Calculated properties

formula  symmetry  case  theory  remark  result  experimental value
alpha-Cu3V2O8  P-1  Ru substituting for Cu (5-fold site), 1 in 6  r²SCANh  doubtful: the cell isn't fully relaxed  calculated max. energy gap near EF 0.987 eV; calculated energy gap between occupied and unoccupied states 0.987 eV; total spin moment ms of the cell 5 Bohr magnetons; max. atomic spin moment ms 0.744 Bohr magnetons  undoped Cu3V2O8 (P-1): band gap 2.18 eV (powder, diffuse reflectance)
dicobalt silicide  Pnma, no. 62  -  DFT (r2SCAN)  -  average DOS within approximately ±0.4 eV of the Fermi level 0.668 states/eV per atom; spin polarization around the Fermi energy -29.97 %; max. atomic spin moment ms 1.034 Bohr magnetons  -
(100) Al4Cu3Ir4Mo surface  C2, no. 5  thickness t = 12.2 Å  vdW-DF3-opt1  doubtful: it includes the strain energy of another functional's geometry  E_surf 2.34 J m-2  -
Cu3NiCo3  Imm2, no. 44  -  EAM (force field)  -  cell volume per atom 11.4 Å3/atom  -
Sc10Ge4N3  I4/mmm, no. 139  neutral nitrogen vacancy defect (Vac_N) (site 1 of 2), 34-site supercell  DFT (r2SCAN)  -  mean outward NN displacement Δr around the defect 0.021 Å; largest displacement of a host atom 0.047 Å  -
CaV2O5  Pmmn  Mn substituting for V, 1 in 8  DD-RSH-CAM  doubtful  calculated max. energy gap near EF 3.392 eV  -
(11-20) Al2GaN2P surface  P3m1, no. 156  thickness t = 10.0 Å  HISS  -  IP 5.14 eV  -
(110) pyrite-type rhodium dioxide surface  -  thickness t = 5.1 Å  DFT (PBEsol)  -  E_surf 1.96 J m-2  -
TeO3  P6322  Ta substituting for Te, 1 in 12  DFT-LDA  doubtful  total spin moment ms of the cell 0.004 Bohr magnetons; max. atomic spin moment ms 0.000 Bohr magnetons  -
barium yttrium oxide  Fd-3m, no. 227  neutral oxygen vacancy defect (Vac_O), 28-atom cell, μi = μi(pure element)  DFT (r2SCAN)  -  formation energy E_f 6.66 eV  -
PtBaAs2O8  C2/m, no. 12  substitutional antimony on the arsenic site (Sb_As), site fraction 1/6  DFT (PBEsol)  doubtful: two programs disagree under PBEsol  ΔE_sub 0.90 eV  -
(010) In2Ti3Se6 surface  C2/m, no. 12  thickness t = 5.3 Å  DFT (r2SCAN)  -  mean NN distance 2.572 Å; geometric slab thickness excluding atomic radii 4.208 Å; smallest interatomic separation 2.407 Å  -
PtHfSe3Te  C2/m, no. 12  -  rev-vdW-DF2  -  average DOS within approximately ±0.4 eV of the Fermi level 0.270 states/eV per atom  -
CuMgP  P6_3mc, no. 186  -  SCAN+rVV10  doubtful: it includes the strain energy of another functional's geometry  ΔHf -0.46 eV atom⁻¹  -
LaNa2SbTe3S  Pm, no. 6  -  PET-OMAD-S (machine-learned potential)  -  ΔHf -0.94 eV atom⁻¹  -
(110) B2 AgSc surface  -  thickness t = 7.2 Å  DFT (PBEsol)  -  work function 3.59 eV  -
Al3CoRu2  P-3m1, no. 164  -  DFT (PBEsol)  -  cell volume per atom 12.6 Å3/atom  -
Zr2HfSe3Te3  P3m1, no. 156  neutral zirconium vacancy defect (Vac_Zr) (next to 3 Se and 3 Te), 36-site supercell  r²SCAN+D3(BJ)  -  average DOS within approximately ±0.4 eV of the Fermi level 0.215 states/eV per atom  -
Al6GaYN8  P-42m, no. 111  neutral nitrogen vacancy defect (Vac_N) (next to 3 Al and 1 Y), 32-atom cell, μi = μi(pure element)  DFT-LDA  doubtful: it includes the strain energy of another functional's geometry  formation energy E_f 5.39 eV  -
(11-20) CuSrAs surface  P6_3/mmc, no. 194  thickness t = 4.2 Å  WC  doubtful: it includes the strain energy of another functional's geometry  E_surf 1.05 J m-2  -
SnGeSeTe  Cc  (010) surface, 12.6 Å film  N12  doubtful: it includes the strain energy of another functional's geometry  E_surf 0.12 J m-2  -
(10-10) GaScO3 surface  P6_3/mmc, no. 194  thickness t = 8.6 Å  r²SCAN+rVV10  -  IP 5.48 eV  -
(100) La5Mg6Sr surface  Immm, no. 71  thickness t = 8.3 Å  DFT (r2SCAN)  -  mean NN distance 3.374 Å; geometric slab thickness excluding atomic radii 6.188 Å; smallest interatomic separation 3.324 Å  -
(110) CoRh surface  I4_1/amd, no. 141  thickness t = 6.4 Å  r²SCAN+rVV10  -  E_surf 2.69 J m-2  -